| Formula | Symmetry | observed | Functional | Remark | Maximum zone-center phonon frequency (no LO-TO splitting) [cm^-1] |
|---|---|---|---|---|---|
| trigonal ScCu$_{2}$GaO$_{4}$ | P$\bar{3}$m1 | - | DFT-PBEsol | without LO-TO splitting | 744 |
| orthorhombic CsGaOS | Pmm2 | - | DFT-PBE | without LO-TO splitting | 416 |
| tetragonal RbNaHI | P4mm | - | SevenNet-l3i5+D3(BJ) (machine-learned potential) | without LO-TO splitting | 669 |
| trigonal W$_{2}$MoCrN$_{4}$ | P3m1 | - | SevenNet-0 (machine-learned potential) | without LO-TO splitting | 639 |
| tetragonal NaBrF | I4/mmm | - | PET-MAD-S 1.6+D3(BJ) (machine-learned potential) | without LO-TO splitting | 363 |
| zinc-blende InP | F-43m | highest zone-centre phonon 304 cm⁻¹ (at room temperature, by Raman scattering, on a single crystal) | DFT-PBEsol | without LO-TO splitting | 299 |
| tetragonal ordered CdS$_{0.25}$Se$_{0.25}$Te$_{0.5}$ | P$\bar{4}$2m | - | PET-OMat-S+D3(BJ) (machine-learned potential) | without LO-TO splitting | 243 |
| SnSi3C2Ge2 | Pm | - | PET-MAD-S 1.6 (machine-learned potential) | without LO-TO splitting | 814 |